DFT results

Calculations on BeAg2GeS4(001) (I-4) (a half layer of AgBe termination above 2 S) with DFT (r2SCAN) yield a surface energy averaged over both terminations of 0.63 J m-2, an occupied surface-state level above the bulk VBM of 0.42 eV and a half the trace of the mean surface stress tensor (tensile positive) of -0.5 N/m.
Calculations on a neutral O monovacancy in tetragonal zirconia (oxygen-rich environment) with DFT (r2SCAN) yield an unrelaxed defect formation energy of 6.42 eV and a change in total magnetization of 0.0 Bohr magnetons.
Calculations on a random alloy of Bi0.75Sb1.25S3 (Pnma) with r²SCAN+rVV10 yield a volume of 25 Å^3/atom.
Calculations on vacancy-mediated Mg self-diffusion in Ga2IrMg (P2_1/c) (path: the easiest that leads in all three directions) with r²SCAN on a learned potential's paths yield an energy barrier for 3D migration of 2.58 eV.
Calculations on the H interstitial in ZnAgNaF4 (Imma) with r²SCAN with HSE06 band edges yield an ε(+/0) − Ev of 2.71 eV, an Ec − ε(+/0) of 1.06 eV, an ε(0/-) − Ev of 2.85 eV and an Ec − ε(0/-) of 0.92 eV.
Calculations on the (001) surface of FePd5 (Cmmm) (ending in FePd2 over 3 Pd) with DFT (r2SCAN) yield a workfunction of 4.7 eV.
With r²SCAN+rVV10 with HSE06 band edges, we obtain for N on Te's site in Mg3TeSe2 (Cc) (remark: further charges may be stable) a number of singly occupied orbitals in the 0 charge state of 1 and a number of singly occupied orbitals in the -1 charge state of 0.00.
With r²SCAN with HSE06 band edges, we obtain for Nb replacing U in U3CdNa4N8 (R-3m) (remark: further charges may be stable) an ε(3+/-) − Ev of 0.52 eV and an Ec − ε(3+/-) of 1.75 eV.
With DFT (r2SCAN), we obtain for RuInBa2O6(100) (Fm-3m) (O termination above 2 Ba, from the bulk band edges) a conduction band minimum below the vacuum level of 2.0 eV.
With r²SCAN with HSE06 band edges, we obtain for Ca replacing Y in InMgYS4 (Imma) (remark: further charges may be stable) an ε(0/-) − Ev of 0.47 eV and an Ec − ε(0/-) of 1.25 eV.
Calculations on PdCaBa3O6(11-20) (R-3c) (2 Ba termination above 2 O, from the bulk band edges) with DFT (r2SCAN) yield a conduction band minimum below the vacuum level of 1.2 eV.
With DFT (r2SCAN), we obtain for a random alloy of In0.75Sc0.25N (P6_3mc) a ΔH_mix of 48.9 meV atom⁻¹, a ΔH_mix/[x(1 − x)] of 0.521 eV per shared site, a crystal density of 6.05 g/cc and a deviation from Vegard's law, (V − V_Vegard)/V_Vegard of 1.2 %.
Calculations on a dilute Ti solute in W (tungsten) with DFT (r2SCAN) (remark: it replaces W) yield an E_sol relative to the pure solute element of -0.78 eV, a solution energy referenced to the solute chemical potential at saturation of -0.10 eV, a ΔV of -0.5 Å³ per solute atom and a vacancy–solute binding energy at the most strongly binding neighbor site of -0.13 eV.
With hybrid DFT (HSE06), we obtain for a W–La defect pair (W_Hf–La_Hf) in monoclinic hafnium oxide (P2_1/c) (remark: some electrons of La_Hf–W_Hf(-4) may be the host's own) a μ_spin(q = -4) of 1 Bohr magnetons.
Calculations on Ru2Ca4O9(10-1) (P2_1/c) (CaO0.5 (out of Ca3O) termination above a half layer of O, 3 O, CaRu2, 3 O, O and Ca3O, from the bulk band edges) with DFT (r2SCAN) yield a VBM depth below vacuum of 4.3 eV.
Calculations on Ir5Co4(001) (Immm) (Co2Ir termination above Co2Ir) with DFT (r2SCAN) yield a workfunction of 4.6 eV.
Calculations on Al2Cu2Te3S(11-1) (C2) (CuAlTeS termination above Cu, from the bulk band edges) with r²SCAN+rVV10 yield a VBM depth below vacuum of 5.1 eV.
Calculations on a neutral O vacancy in anti-CdI2-type Ti2O (P-3m1) (O-rich) with DFT (r2SCAN) yield an unrelaxed defect formation energy of 5.84 eV and a change in total magnetization of 0.0 Bohr magnetons.
Calculations on AuPt2Sc3(001) (P4/mmm) (a half layer of Au termination above Sc) with DFT (r2SCAN) yield a workfunction of 4.3 eV.
Calculations on Sb2O5C (Cm) with r²SCAN+rVV10 yield an exfoliation energy E_exf with the layer frozen at its bulk geometry of 99.2 meV Å⁻², a d_interlayer (bulk) of 3.25 Å and a minimum interatomic separation between neighbouring layers of 2.75 Å.
Calculations on P migration by the interstitial mechanism in ZnTe (F-43m) (zinc-blende, charge +1) with DFT (r2SCAN) yield an E_mig for 3D diffusion of 0.79 eV.
As measured, VZrP (Pnma) has a volume of 15.39 Å³/atom (diffraction). With DFT (r2SCAN), we obtain for VZrP (Pnma) a volume of 15 Å^3/atom.
Calculations on the (100) surface of CuNiCr4Se8 (F-43m) (ending in Cr2Se4 over Ni) with DFT (r2SCAN) yield a workfunction of 5.5 eV.
With hybrid DFT (HSE06), we obtain for the C–vacancy pair moving on the N sublattice in β-silicon nitride (q=0) (remark: In r2SCAN a form with the empty site further from the guest, or the host further rearranged, lies up to 0.4 eV below the lowest compact form; The program warned of excitonic_instability at the lowest form or on the highest hop, so an electronic state may not be the lowest; At the highest saddle the closed shell isn't the lowest electronic state; this method missed its lab check) a migration barrier at least along [0 0 1] of 5.19 eV.
With r²SCAN+rVV10, we obtain for HgAgSBr (Pmma) a formation energy from the elements of -0.4 eV atom⁻¹.
Calculations on Ga on the Si site in GaLiSi2O6 clinopyroxene (C2/c) (at the defect's most favorable μ limit) with r²SCAN with HSE06 band edges (remark: The perfect crystal gains by a distortion that a defect or a carrier set off in another calculation, so it is probably unstable at 0 K, and these numbers are for the undistorted form) yield a formation energy with the Fermi level at midgap of 0.70 eV.
Calculations on Be replacing B in CaB5O8(OH)·H2O (P2_1/c) (atomic position 4e: 0.09, 0.15, 0.55) with r²SCAN+rVV10 with HSE06 band edges (remark: further charges may be stable) yield an ε(0/-) − Ev of 1.31 eV and an Ec − ε(0/-) of 6.02 eV.
With hybrid DFT (HSE06), we obtain for C on O's site next to interstitial Cu in α-Al2O3 (R-3c) (remark: the host may rearrange around C_O–Cu_i(-3); a level of C_O–Cu_i may be missing) a μ_spin(q = -3) of 0 Bohr magnetons.
With DFT (r2SCAN), we obtain for a dilute In solute in C40 tantalum disilicide (P6_222) (remark: it replaces Si) a solution energy referenced to the solute chemical potential at saturation of 1.63 eV and a ΔV of 9.5 Å³ per solute atom.
With DFT (r2SCAN), we obtain for a Si–Li defect pair (Si_Zn–Li_Zn) in ZnO (zinc oxide) a lowest calculated energy vs. the NN pair (charge +1, separation 4.56 Å) of 0.33 eV.
With RPA+ on HSE06's orbitals, we obtain for P diffusing interstitially in zircon-type hafnium silicate (q=-1) (remark: this method missed its lab check) an E_mig for diffusion along [0 0 1] of 0.96 eV.
Calculations on a (170)-oriented surface of ZrS3 (zirconium trisulfide) (Cmcm) (S termination above S, S, Zr, S and Zr, from the bulk band edges) with hybrid DFT (HSE06) yield a conduction band minimum below the vacuum level of 4.6 eV.